First-principles data

LiSrBi (space group F-43m, No. 216) | HSE06 | cell volume per atom: 35.4 Å³ per atom
rock-salt NaCl (space group Fm-3m, No. 225) | r2SCAN (remark: without LO-TO splitting) | ω_max(Γ): 171 cm^-1; vs experiment: NaCl (Fm-3m): highest zone-centre phonon = 164 cm⁻¹ (film, far-infrared transmission)
K2Ni2PdTe4 (space group Fddd, No. 70), temperature: 300 | Boltzmann equation in PET-OMat, on a structure that the potential relaxed and DFT didn't | direction-averaged lattice thermal conductivity at room temperature from the phonon BTE with a machine-learning interatomic potential: 0.40 W m⁻¹ K⁻¹ | MLIP-BTE lattice thermal conductivity κL in the best-conducting direction at room temperature: 0.51 W m⁻¹ K⁻¹ | phonon thermal conductivity κph in the direction where it is lowest, from the Boltzmann equation with an ML potential at room temperature: 0.22 W m⁻¹ K⁻¹ | ratio of largest to smallest principal lattice thermal conductivity at room temperature from the phonon Boltzmann equation with a machine-learnt potential: 2.32 | mean phonon thermal conductivity κph at room temperature for isotopically pure material (Boltzmann transport, machine-learned force field): 0.40 W m⁻¹ K⁻¹ | mean relative phonon linewidth at room temperature (BTE, machine-learning potential): 6.9 %
BaIn2Br4 (space group Pmmn, No. 59) | r2SCAN+rVV10 | mass per unit volume: 4.74 g/cm^3 | energy relative to competing phases: 46 meV atom⁻¹ | E_coh per atom: 3.39 eV atom⁻¹